Calculated properties

With diffusion Monte Carlo on cohesion (with LDA's fixed nodes), we obtain for CaSiAs₂ in I-42d, No. 122 an atomisation energy per atom calculated with diffusion QMC of 3.75 eV per atom.

Calculations on ScB3O6 in C2 with diffusion Monte Carlo on cohesion (with LDA's fixed nodes) yield an atomisation energy per atom calculated with diffusion QMC of 6.82 eV per atom.

Calculations on A-type scandium sesquioxide with diffusion Monte Carlo on cohesion (with LDA's fixed nodes) yield an atomisation energy per atom calculated with diffusion QMC of 6.90 eV per atom. Experimentally, Sc2O3 (Ia-3) has a cohesive energy of 7.03 eV per atom (with the zero-point motion left in, extrapolated to 0 K, from enthalpies of formation and atomisation).

With diffusion Monte Carlo on cohesion (with LDA's fixed nodes), we obtain for tricalcium disilicate in P2₁/c, No. 14 an atomisation energy per atom calculated with diffusion QMC of 6.16 eV per atom.